Formula  Symmetry  System  Theory  Remark  Result  observed
Ge3PtSr  I4mm  +2.4% uniaxial deformation along [001]  r2SCAN+SOC  -  volume per atom 20.7 A^3/atom  -
4H-tin disulfide  P63mc  -  r2SCAN+rVV10  -  lowest Γ-point phonon frequency excluding acoustic modes (imaginary reported as negative) 26.59 cm⁻¹  -
ordered RaBe2As1.5P0.5  Amm2  -  PBEsol  -  bulk elastic modulus 65 GPa  -
ordered Al0.8Ga0.2P0.8As0.2  Imm2  -  HSE06  -  calculated minimum direct band gap 2.312 eV  -
Cu2HfIn  Fm-3m  -  PBEsol  -  volume per atom 15.7 A^3/atom  -
GeSiTi  P4/mmm  keeping the WGeSi lattice  HISS+SOC  -  calculated electronic band gap 0.00 eV  -
Pb2Sn2HgSe5  Cm  -  LAK  doubtful: it includes the strain energy of another functional's geometry  ΔH_f -0.41 eV per atom  -
YSi2TaO8  I-4m2  -  HSE06  doubtful: it includes the strain energy of another functional's geometry  ΔH_f -3.13 eV per atom  -
Cs2F4O2Os  C2/m  +2.4% uniaxial deformation along [001]  PBEsol  -  strain energy per atom 0.654 meV atom⁻¹; axial stress under uniaxial loading (tensile positive) 0.451 GPa  -
S3Se2TeTi3  R3  -  rVV10  -  volume per atom 22.2 A^3/atom  -
AlAsCdO  Pca21  -  HSE06  -  density 5.051 g/cm³; mean distance to the closest neighbouring atom 2.069 Å; unit-cell edge length a 6.610 Å; lattice constant b 7.211 Å; unit cell dimension c 6.354 Å; average distance from Cd to its 3 nearest neighbors 2.309 Å  -
Ni2GeO4  Fd-3m  at 4 GPa  r2SCAN  -  volume per atom 9.7 A^3/atom  -
C6HfTa5  P-3m1  -  r2SCAN-L  -  density of states within about 0.4 eV of the Fermi energy 0.295 states/eV per atom  -
Cu2GeS3 (copper germanium sulfide)  Imm2  -  optPBE-vdW  -  volume per atom 19.3 A^3/atom  -
BiCs2F5O  I4mm  -  PBEsol  doubtful  direction-averaged hole mass m_h (harmonic mean) 3.490 m_0  -
ordered Mg0.25Cd0.75  I4/mmm  -  r2SCAN  -  product of resistivity and electron mean free path along the c direction 8.082 10⁻¹⁶ Ω m²  -
Ga5N2P3  R3m  -  HISS  -  calculated electronic band gap 0.22 eV  -
CoSiTa  F-43m  -  M06-SX  -  volume per atom 14.4 A^3/atom  -
NNbO2Sr  P4mm  -  HSE06  -  calculated electronic band gap 3.16 eV  NNbO2Sr (perovskite, I4/mcm): band gap 1.8 eV (powder, UV-vis diffuse reflectance spectroscopy)
YPtAu2  P4/mmm  -  LAK  -  ΔH_f -0.69 eV per atom  -
Br2I2MnPb  C2/m  -  HSE06+D3(BJ)  -  arithmetic mean of the Voigt and Reuss shear moduli 10.54 GPa; polycrystalline Young's modulus (Hill) 26.96 GPa; maximum site-projected spin moment 4.645 μB; ν_H 0.278  -
LiLaTe2  P3m1  -  DD-r2SCANH  -  calculated electronic band gap 2.63 eV  -
Mg3AlGaO6  R3m  -  BLYP  -  ΔH_f -2.65 eV per atom  -
HfN3NbV  P312  -  PBEsol  -  lowest Γ-point phonon frequency excluding acoustic modes (imaginary reported as negative) 136.3 cm⁻¹  -